Simulation summary

* B2AsSb in P-4m2: GGA-PBEsol (remark: without LO-TO splitting) highest-frequency Γ mode without LO–TO splitting 674 1/cm
* rock-salt PbSe in Fm-3m: GGA-PBEsol (remark: without LO-TO splitting) highest-frequency Γ mode without LO–TO splitting 53 1/cm; vs expt.: zone-centre TO phonon 44 cm⁻¹ (300 K)
* strontiofluorite (SrF2): GGA-PBEsol (remark: without LO-TO splitting) highest-frequency Γ mode without LO–TO splitting 284 1/cm; vs expt.: highest zone-centre phonon 383 cm⁻¹ (fluorite, 300 K)
* Ti in P6/mmm, -1% biaxial strain in the (0001) plane: PET-OMat-S (machine-learned potential) (remark: without LO-TO splitting) highest-frequency Γ mode without LO–TO splitting 212 1/cm
* gold silver antimonide AuAg2Sb in No. 156: SevenNet-0 (machine-learned potential) (remark: doubtful: it relaxed to a cell whose proportions differ from the given one's by over 8%; without LO-TO splitting) highest-frequency Γ mode without LO–TO splitting 145 1/cm
* rock-salt BaSe in Fm-3m: GGA-PBEsol (remark: without LO-TO splitting) highest-frequency Γ mode without LO–TO splitting 108 1/cm; vs expt.: highest zone-centre phonon 100 cm⁻¹ (infrared reflection TO mode)
* marcasite-type RuP2 in Pnnm: LDA (remark: without LO-TO splitting) highest-frequency Γ mode without LO–TO splitting 517 1/cm
* LiBSnO4 in No. 82: GGA-PBEsol (remark: without LO-TO splitting) highest-frequency Γ mode without LO–TO splitting 920 1/cm
* magnesium oxide MgO in No. 225, biaxial ε_∥ = -1.2%, (001) plane: GGA-PBEsol (remark: without LO-TO splitting) highest-frequency Γ mode without LO–TO splitting 423 1/cm; vs expt.: unstrained MgO (rocksalt, Fm-3m): highest zone-centre phonon 401 cm⁻¹ (powder, IR absorption)
* aluminum indium nitride Al2InN3 in No. 164, same cell size and shape as Sc2InN3: GGA-PBEsol (remark: without LO-TO splitting) highest-frequency Γ mode without LO–TO splitting 555 1/cm
* hcp Re in P63/mmc, -1.2% biaxial strain in the (0001) plane: r²SCAN (remark: without LO-TO splitting) highest-frequency Γ mode without LO–TO splitting 124 1/cm
* BeZnS2 in P-4m2: PET-OMat-S (machine-learned potential) (remark: without LO-TO splitting) highest-frequency Γ mode without LO–TO splitting 551 1/cm
* fluorite-type LuH2 in No. 225, biaxial ε_∥ = +2.25%, (001) plane: r²SCAN (remark: without LO-TO splitting) highest-frequency Γ mode without LO–TO splitting 1201 1/cm; vs expt.: unstrained LuH2 (Fm-3m): highest zone-centre phonon 1200 cm⁻¹ (powder, Raman spectroscopy)
* 2H-AgAlO2, at 2 GPa: GGA-PBEsol (remark: without LO-TO splitting) highest-frequency Γ mode without LO–TO splitting 792 1/cm; vs expt.: AgAlO2 (3-layer polytype, R-3m) at ambient pressure: highest zone-centre phonon 711 cm⁻¹ (powder, Raman)
* In4P3Sb in P-43m: GGA-PBEsol (remark: without LO-TO splitting) highest-frequency Γ mode without LO–TO splitting 296 1/cm
* GePbC2 in No. 115: PET-MAD-S 1.6+D3(BJ) (machine-learned potential) (remark: without LO-TO splitting) highest-frequency Γ mode without LO–TO splitting 607 1/cm
* w-BN in No. 186, biaxial ε_∥ = -1%, (10-10) plane: GGA-PBEsol (remark: without LO-TO splitting) highest-frequency Γ mode without LO–TO splitting 1131 1/cm; vs expt.: unstrained BN (hexagonal, P63/mmc): highest zone-centre phonon 1370 cm⁻¹ (Lorentz oscillator parameters from literature infrared data)
* rubidium bismuth sulfide RbBiS2 in No. 166: GGA-PBEsol (remark: without LO-TO splitting) highest-frequency Γ mode without LO–TO splitting 250 1/cm
* magnesium silicide Mg2Si in No. 225, biaxial ε_∥ = -0.75%, (001) plane: r²SCAN (remark: without LO-TO splitting) highest-frequency Γ mode without LO–TO splitting 293 1/cm; vs expt.: unstrained Mg2Si (Fm-3m): highest zone-centre phonon 266.9 cm⁻¹ (300 K, infrared-active TO mode)
* 3R-CuGaO2, at 15 GPa: PET-OMAD-S (machine-learned potential) (remark: without LO-TO splitting) highest-frequency Γ mode without LO–TO splitting 768 1/cm; vs expt.: CuGaO2 (rhombohedral delafossite, R-3m) at ambient pressure: highest zone-centre phonon 729 cm⁻¹ (Raman spectroscopy)
* CdZnSe2 in P-4m2: LDA (remark: without LO-TO splitting) highest-frequency Γ mode without LO–TO splitting 213 1/cm
* intermetallic NiAgCu2 in No. 139: MACE-MPA-0 (machine-learned potential) (remark: without LO-TO splitting) highest-frequency Γ mode without LO–TO splitting 219 1/cm
* alpha-Zr in P63/mmc, at 1.5 GPa: GGA-PBE (remark: without LO-TO splitting) highest-frequency Γ mode without LO–TO splitting 159 1/cm
* PbSnSeTe in No. 160: PET-OMAD-S (machine-learned potential) (remark: without LO-TO splitting) highest-frequency Γ mode without LO–TO splitting 120 1/cm